Formula & Symmetry & Case & Functional & Average volume per atom [Å3/atom] & experiment \\
\hline
tetragonal As2 Cd1 & I4₁22, #98 & +2% biaxial strain in the (110) plane & mBEEF & 26.5 & - \\
rhombohedral ordered Mg₀.₂₅Cd₀.₂₅Hg₀.₅Se & R3m, #160 & R3m order with 20% unlike pairs & r2SCAN & 28.6 & - \\
tetragonal Ga2 Mg1 Mn1 Ru4 & P4/mmm, #123 & P4/mmm order with 100% unlike pairs & PET-OMat-S (machine-learned potential) & 13.9 & - \\
triclinic C₃H₅N₉ & P-1, #2 & +2% biaxial strain in the (001) plane & r²SCAN+D3(BJ) & 9.8 & unstrained C3H5N9 (P-1): volume 9.92 Å³/atom (150 K, diffraction) \\
monoclinic Hf1 N6 Sc5 & C2/m, #12 & -0.5% uniaxial strain along [100] & PET-OMAD-S (machine-learned potential) & 11.1 & - \\
tetragonal Ag2 Ga1 Pd4 Zn1 & P4/mmm, #123 & - & PBEsol & 14.7 & - \\
orthorhombic C1 Cr4 Cu2 N1 & Pmm2, #25 & - & PET-OMat-S (machine-learned potential) & 10.8 & - \\
orthorhombic ordered Hf₀.₂Ti₀.₈N & Immm, #71 & +0.5% uniaxial strain along [010] & r2SCAN & 10.0 & - \\
monoclinic F6 In2 Ti1 & C2/m, #12 & - & r2SCAN & 17.5 & - \\
rhombohedral Ca1 Cl6 Mn1 & R-3, #148 & - & SCAN+rVV10 & 23.2 & - \\
tetragonal ordered Mg₀.₅Zn₀.₅Rh₂Ga & P4/mmm, #123 & P4/mmm order with 67% unlike pairs & r2SCAN & 13.6 & - \\
trigonal Ba1 Ir1 O6 Rh1 & P-31m, #162 & - & r2SCAN & 15.0 & - \\